DFT results

With DFT (PBEsol), we obtain for B2 IrAl (Pm-3m) (remark: without LO-TO splitting) a highest zone-center phonon frequency of 294 cm⁻¹.
Calculations on monoclinic ordered Sn₀.₁₂₅Si₀.₈₇₅ (No. 6) (-0.75% biaxial strain in the (100) plane) with DFT (PBE) (remark: without LO-TO splitting) yield a highest zone-center phonon frequency of 493 cm⁻¹.
Calculations on LaAu (Cmcm) (-0.5% biaxial strain in the (001) plane) with DFT (r2SCAN) (remark: without LO-TO splitting) yield a highest zone-center phonon frequency of 123 cm⁻¹.
Calculations on tetragonal Li₄NH (No. 88) (-2% biaxial strain in the (100) plane) with DFT (PBEsol) (remark: without LO-TO splitting) yield a highest zone-center phonon frequency of 936 cm⁻¹. In the lab, unstrained Li4NH (I41/a) shows a highest zone-centre phonon of 775 cm⁻¹ (powder, Raman spectroscopy).
With PBEsol+D3(BJ), we obtain for elpasolite Cs₂LiLaCl₆ (No. 225) (at 2 GPa) (remark: without LO-TO splitting) a highest zone-center phonon frequency of 345 cm⁻¹.
Calculations on trigonal PdTe₂ (No. 164) with optB88-vdW (remark: without LO-TO splitting) yield a highest zone-center phonon frequency of 155 cm⁻¹.
With MACE-MPA-0 (machine-learned potential), we obtain for tetragonal Li₂CrF₆ (No. 136) (remark: without LO-TO splitting) a highest zone-center phonon frequency of 597 cm⁻¹.
With SCAN, we obtain for a sheet of WS2 (+1.5% biaxial strain in its plane) (remark: without LO-TO splitting) a highest zone-center phonon frequency of 436 cm⁻¹.
With MACE-MPA-0 (machine-learned potential), we obtain for monoclinic RuIrO₄ (No. 14) (remark: without LO-TO splitting) a highest zone-center phonon frequency of 564 cm⁻¹.
Calculations on GaAlAsSb (P3m1) (-2% biaxial strain in the (0001) plane) with DFT (PBEsol) (remark: without LO-TO splitting) yield a highest zone-center phonon frequency of 342 cm⁻¹.
With r2SCAN+rVV10, we obtain for a nanosheet of AgBP₂S₆ (+1.5% biaxial strain in its plane) (remark: without LO-TO splitting) a highest zone-center phonon frequency of 654 cm⁻¹.
With MACE-MPA-0+D3(BJ) (machine-learned potential), we obtain for orthorhombic ordered W₀.₅Mo₀.₅Se₂ (No. 59) (-1% uniaxial strain along [010]) (remark: without LO-TO splitting) a highest zone-center phonon frequency of 322 cm⁻¹.